Simulation summary

a Pourbaix diagram (r²SCAN, with tabulated energies of ions and oxides) gives tetragonal SrPo6Te2 (space group P4/nmm) (pH: 7) a driving force to decompose in water at pH 7 and 1.23 V of 2.72 eV per atom, a share of its atoms other than O and H that dissolve or leave as gas at pH 7 and 1.23 V of 33 % and a volume of the solids with oxygen that it turns into at pH 7 and 1.23 V, over its own of 0.8.